Computed values

Within PET-OMat-S+D3(BJ) (machine-learned potential), α-quartz SiO2 in P3121 is found to have a volume of 12.6 A^3/atom. Experiment gives it a volume of 12.56 Å³/atom (diffraction). Sm$_{2}$PrMn$_{2}$Sn$_{2}$ in Cmcm was studied in PBE, where its volume equals 25.7 A^3/atom. Within PET-OMat-S (machine-learned potential), TiTaSiGe in Pmmm (under biaxial strain of +2.25% in the (001) plane) is found to have a volume of 16.2 A^3/atom. Ti$_{4}$TaNb$_{2}$Al$_{9}$ in Pmmm was studied in LDA, where its volume equals 15.6 A^3/atom. spinel cobalt orthotitanate in Fd$\bar{3}$m (under 10 GPa pressure) was studied in MACE-MPA-0 (machine-learned potential), where its volume equals 10.4 A^3/atom. ZrTi$_{2}$Mo$_{3}$N$_{6}$ in P3m1 was studied in r2SCAN, where its volume equals 10.2 A^3/atom. Within PET-OMat-S (machine-learned potential), ordered Hf$_{0.75}$Ti$_{0.25}$N in C2/m (under biaxial strain of +0.75% in the (010) plane) is found to have a volume of 11.3 A^3/atom. Within PBEsol, half-Heusler MgAuSn is found to have a volume of 22.0 A^3/atom. In experiments on MgAuSn (F-43m), the volume is 21.95 Å³/atom (diffraction). TiMoSe$_{4}$ in P$\bar{6}$m2 was studied in PBE+D3(BJ), where its volume equals 20.3 A^3/atom. Zn2SSe in P3m1 (at 2 GPa) was studied in PBEsol, where its volume equals 20.2 A^3/atom. Within PET-OMAD-S (machine-learned potential), TiWO$_{5}$ in I4mm (under 6 GPa pressure) is found to have a volume of 16.6 A^3/atom. B3NPAs in P3m1 was studied in PET-MAD-S 1.6 (machine-learned potential), where its volume equals 10.5 A^3/atom. PtNiGe$_{2}$ in P2$_{1}$/m was studied in PBEsol, where its volume equals 14.7 A^3/atom. ZrWO5 in C2 (Amm2 order) was studied in MACE-MPA-0 (machine-learned potential), where its volume equals 15.0 A^3/atom. Within PET-OMat-S (machine-learned potential), hexagonal YH$_{3}$O$_{3}$ is found to have a volume of 8.8 A^3/atom. Experiment gives it a volume of 8.59 Å³/atom (diffraction). Within PBE, Cs4GaNbBr12 in R-3m (+1% uniaxial strain along [1-100]) is found to have a volume of 39.5 A^3/atom. MoCrC2 in P63/mmc (-1% biaxial strain in the (0001) plane) was studied in PET-OMat-S (machine-learned potential), where its volume equals 9.3 A^3/atom. Within PBE, ferric chloride in Pm$\bar{3}$m (under 6 GPa pressure) is found to have a volume of 24.1 A^3/atom. In experiments on FeCl3 (R-3) at ambient pressure, the volume is 23.12 Å³/atom (diffraction). NdV$_{4}$Mn$_{3}$O$_{12}$ in C2/m was studied in PBE+U, where its volume equals 10.9 A^3/atom. LaYAl2O6 in R32 was studied in PET-MAD-S 1.6 (machine-learned potential), where its volume equals 10.5 A^3/atom. NbWMo in P3m1 was studied in PBEsol, where its volume equals 16.0 A^3/atom. ordered CoSn$_{0.5}$Si$_{0.5}$ in Imm2 was studied in MACE-MPA-0 (machine-learned potential), where its volume equals 14.8 A^3/atom. Within SevenNet-l3i5 (machine-learned potential), Ni2AsSb in P-6m2 (at 8 GPa) is found to have a volume of 15.2 A^3/atom. LaCuS2 in P21/c (-1% uniaxial strain along [010]) was studied in PBEsol, where its volume equals 19.8 A^3/atom. In experiments on unstrained LaCuS2 (P21/c), the volume is 20.86 Å³/atom (diffraction). Within rigid-ion Morse (force field), GeSi2O6 in C222 (+3% uniaxial strain along [010]) is found to have a volume of 15.0 A^3/atom. Within PET-OMat-S (machine-learned potential), YCo3B2 in P6/mmm is found to have a volume of 10.9 A^3/atom. Experimentally, it has a volume of 11.11 Å³/atom (diffraction). alpha-manganese sulfate (AFM stacking of FM (001) layers) was studied in PBEsol, where its volume equals 11.9 A^3/atom. When MnSO4 (Cmcm) is measured, the volume is 12.09 Å³/atom (diffraction). Within LDA, ordered CdSe$_{0.75}$S$_{0.25}$ in Pm$\bar{3}$m is found to have a volume of 21.3 A^3/atom. Within r2SCAN, tin diselenide in Fd$\bar{3}$m is found to have a volume of 27.2 A^3/atom. Experimentally, SnSe2 (P-3m1) has a volume of 25.64 Å³/atom (diffraction). LaLuNi$_{2}$O$_{6}$ in Imm2 (AFM stacking of FM (110) layers) was studied in PBEsol, where its volume equals 10.6 A^3/atom. 8H-silicon carbide in P6$_{3}$mc (initial structure: P63mc, variant 1) was studied in LDA, where its volume equals 10.2 A^3/atom. Measurements on it find a volume of 10.34 Å³/atom (8-layer polytype, diffraction). Ge4SSe2Te in Pm (+1.2% uniaxial strain along [100]) was studied in rev-vdW-DF2, where its volume equals 24.2 A^3/atom.